First-principles data

Calculations on the titanium niobium antimonide Ti2NbSb (Ama2, No. 40) with LAK yield a density of states N(E) averaged over approximately E_F ± 0.2 eV of 1.259 states/eV per atom.
With TASK, we obtain for Mg4ZnHgAs4 (P3m1) (-1.5% uniaxial strain along [0001]) a median energy of optical transitions of 4.594 eV.
With PET-OMat-S (machine-learned potential), we obtain for Ca3Ni7SiGe (R-3m) (R-3m order with 0% unlike pairs) an energy relative to the R3m ordering of -2.692 meV per atom.
With LDA, we obtain for the strontium scandium tantalum oxide Sr2ScTaO6 (P4/mmm, No. 123) (remark: doubtful) a directional harmonic mean hole mass ⟨1/m_h*⟩⁻¹ of 1.420 m_0.
Calculations on Hf4Se7Te (P3m1) (-4.5% biaxial strain in the (0001) plane) with r²SCAN+D3(BJ) yield an ε_zz (z normal to the (0001) plane) of 1.926 %.
Calculations on the yttrium gold oxide YAuO2 (P63/mmc, No. 194) with PBEsol yield a static relative permittivity of 11.9.
Calculations on the europium nickel antimonide EuNi4Sb2 (R-3m, No. 166) with PBEsol yield an E_form of -0.42 eV per atom.
With LDA (VWN), we obtain for the tantalum tungsten nitride TaWN2 (P-6m2, No. 187) (-3.6% (0001) biaxial strain) a density of states N(E) averaged over approximately E_F ± 0.2 eV of 0.363 states/eV per atom and a Fermi velocity averaged over the Fermi surface of 6.338 10⁵ m/s.
Calculations on orthorhombic antiperovskite Ca3SiO (Pnma, No. 62) (uniaxial strain ε = -1.5% along [100]) with r2SCAN yield a mean atomic volume of 20.7 Å³/atom. When unstrained Ca3SiO (Pnma) is measured, the volume is 20.98 Å³/atom (diffraction).
Calculations on intermetallic V4Pt3Co (P4/mmm, No. 123) (using the V4Ru3Co cell parameters) with r2SCAN yield a magnetic moment of 0.95 Bohr magnetons per atom.
Calculations on the potassium barium phosphide KBaP (F-43m, No. 216) with AK13 yield an electron effective mass of 1.41 m_0.
With optB88-vdW, we obtain for the hafnium cobalt boride HfCo3B2 (P6/mmm, No. 191) a density of states N(E) averaged over approximately E_F ± 0.2 eV of 0.491 states/eV per atom.